First-principles data

[DFT (PBE)] PtCoO2 (space group R-3m), (0001) plane strained biaxially by +4.5% (remark: doubtful): electronic DOS in a window of about ±0.2 eV centered on the Fermi energy = 0.117 states/eV per atom
[DFT (PBEsol)] L12 LuPd3 (remark: doubtful): electronic DOS in a window of about ±0.2 eV centered on the Fermi energy = 0.599 states/eV per atom
[DFT-LDA] AlB2-type YB2 (space group P6/mmm), at 3 GPa: electronic DOS in a window of about ±0.2 eV centered on the Fermi energy = 0.333 states/eV per atom, average electron speed at the Fermi level = 5.914 10⁵ m/s
[DFT (PBE)] rock salt YSe: electronic DOS in a window of about ±0.2 eV centered on the Fermi energy = 0.517 states/eV per atom, average electron speed at the Fermi level = 8.133 10⁵ m/s, Drude ħω_p (rms average over x, y and z) = 6.296 eV, product of resistivity and electron mean free path, averaged over directions = 10.65 10⁻¹⁶ Ω m²
[DFT (PBEsol)] Hf2Si (space group I4/mcm): electronic DOS in a window of about ±0.2 eV centered on the Fermi energy = 0.408 states/eV per atom, Drude ħω_p (rms average over x, y and z) = 3.616 eV, ωp (basal plane) = 2.797 eV, c-axis Drude plasma frequency = 4.857 eV, product of resistivity and electron mean free path, averaged over directions = 18.84 10⁻¹⁶ Ω m², ρλ figure of merit for basal-plane transport = 29.22 10⁻¹⁶ Ω m²
[RPBE] PtCuAl4 (space group I422) (remark: doubtful): electronic DOS in a window of about ±0.2 eV centered on the Fermi energy = 0.397 states/eV per atom
[PW91] α-Zr (space group P63/mmc), -1.2% uniaxial strain along [11-20]: electronic DOS in a window of about ±0.2 eV centered on the Fermi energy = 1.043 states/eV per atom, E_strain = 1.039 meV/atom, tension-positive uniaxial stress = -1.118 GPa
[DFT-LDA] Mo2CGe (space group P-6m2): electronic DOS in a window of about ±0.2 eV centered on the Fermi energy = 0.401 states/eV per atom, average electron speed at the Fermi level = 4.491 10⁵ m/s
[PBEsol+SOC] TiMo (space group Pm-3m): electronic DOS in a window of about ±0.2 eV centered on the Fermi energy = 1.702 states/eV per atom, average electron speed at the Fermi level = 4.162 10⁵ m/s
[DFT-LDA] hcp Hf, under an applied pressure of 1.5 GPa: electronic DOS in a window of about ±0.2 eV centered on the Fermi energy = 0.803 states/eV per atom, average electron speed at the Fermi level = 3.408 10⁵ m/s
[DFT (r2SCAN)] Pt2Si (space group I4/mmm), at 7.5 GPa: electronic DOS in a window of about ±0.2 eV centered on the Fermi energy = 0.238 states/eV per atom, average electron speed at the Fermi level = 10.93 10⁵ m/s
[DFT (r2SCAN)] fcc Cu: electronic DOS in a window of about ±0.2 eV centered on the Fermi energy = 0.285 states/eV per atom, average electron speed at the Fermi level = 11.41 10⁵ m/s, Drude ħω_p (rms average over x, y and z) = 9.258 eV, product of resistivity and electron mean free path, averaged over directions = 6.577 10⁻¹⁶ Ω m² [observed: plasma energy = 8.8 eV (Drude fit to optical data)]
[DFT (PBEsol)] RuWMo2 (space group Fm-3m), with the lattice vectors of TaWMo2: electronic DOS in a window of about ±0.2 eV centered on the Fermi energy = 1.349 states/eV per atom, average electron speed at the Fermi level = 3.697 10⁵ m/s, Drude ħω_p (rms average over x, y and z) = 6.884 eV, product of resistivity and electron mean free path, averaged over directions = 5.252 10⁻¹⁶ Ω m²
[WC] TaNb2N3 (space group P-62m) (remark: doubtful): electronic DOS in a window of about ±0.2 eV centered on the Fermi energy = 0.084 states/eV per atom
[WC] bcc Mo, under an applied pressure of 5 GPa: electronic DOS in a window of about ±0.2 eV centered on the Fermi energy = 0.618 states/eV per atom, average electron speed at the Fermi level = 8.110 10⁵ m/s, Drude ħω_p (rms average over x, y and z) = 9.049 eV, product of resistivity and electron mean free path, averaged over directions = 5.696 10⁻¹⁶ Ω m² [observed: Mo (Im-3m): product of resistivity and mean free path = 6.2 10⁻¹⁶ Ω m² (film, 295 K, by Fuchs' model, Fuchs-Sondheimer fit of resistivity against thickness); Mo (Im-3m) at ambient pressure: plasma energy = 7.5 eV]
[DFT (PBE)] A15 Ta3Au (space group Pm-3n): electronic DOS in a window of about ±0.2 eV centered on the Fermi energy = 1.436 states/eV per atom